Computed values

- tetragonal Al2 Se4 Zn1 (#111), ε_[110] = +0.75%, uniaxial: r2SCAN average volume per atom 24.0 Å³ per atom [experiment: unstrained Al2 Se4 Zn1 (I-4): volume 23.58 Å³/atom (diffraction)]
- layered perovskite Sr2TiO4, (110) in-plane biaxial strain of +1%: HSE06 average volume per atom 13.7 Å³ per atom [experiment: unstrained Sr2TiO4 (I4/mmm): volume 13.58 Å³/atom (diffraction)]
- PbO2 (I41/amd), +1.5% biaxial strain in the (100) plane: r2SCAN average volume per atom 16.3 Å³ per atom [experiment: unstrained PbO2 (P42/mnm): volume 13.87 Å³/atom (diffraction)]
- monoclinic Ir1 Pt10 Rh1 (#12): PET-MAD-S 1.6 (machine-learned potential) average volume per atom 15.1 Å³ per atom
- cubic Au1 Ca1 Sb1 Sr1 (#216): LDA average volume per atom 26.3 Å³ per atom
- BaAu2Zn2 (I4/mmm): PBEsol average volume per atom 22.1 Å³ per atom
- hexagonal C1 Si2 Ti6 (#189): PBEsol average volume per atom 13.8 Å³ per atom
- InAlBP3 (Cm): PET-OMAD-S (machine-learned potential) average volume per atom 18.4 Å³ per atom
- tetragonal Bi3 O2 S3 (#139): HSE06+D3(BJ) average volume per atom 19.8 Å³ per atom [experiment: volume 20.31 Å³/atom (diffraction)]
- monoclinic Ge2 Si2 Ta1 W1 (#12): r2SCAN average volume per atom 14.7 Å³ per atom
- trigonal ordered Hf0.8Zr0.2S1.8Te0.2 (#156), ε_[11-20] = -1.5%, uniaxial: r2SCAN+D3(BJ) average volume per atom 23.0 Å³ per atom
- orthorhombic Ir3 Zn1 (#47): HSE06 average volume per atom 13.9 Å³ per atom